First-principles data

## Bi$_{2}$O$_{4}$Pb [#166]
rVV10 results
volume: 20.1 Å3/atom

## AsSb$_{3}$Ta$_{2}$ [#1]
PET-MAD-S 1.6 (machine-learned potential) results
volume: 21.4 Å3/atom

## Al$_{2}$GaP$_{3}$ [#71]
LDA results
volume: 15.9 Å3/atom

## Al$_{2}$BaO$_{4}$ [#5], -3.6% [001] uniaxial strain
PET-OMat-S (machine-learned potential) results
volume: 15.2 Å3/atom
lab value: unstrained Al2BaO4 (P6322): volume = 14.82 Å³/atom (diffraction)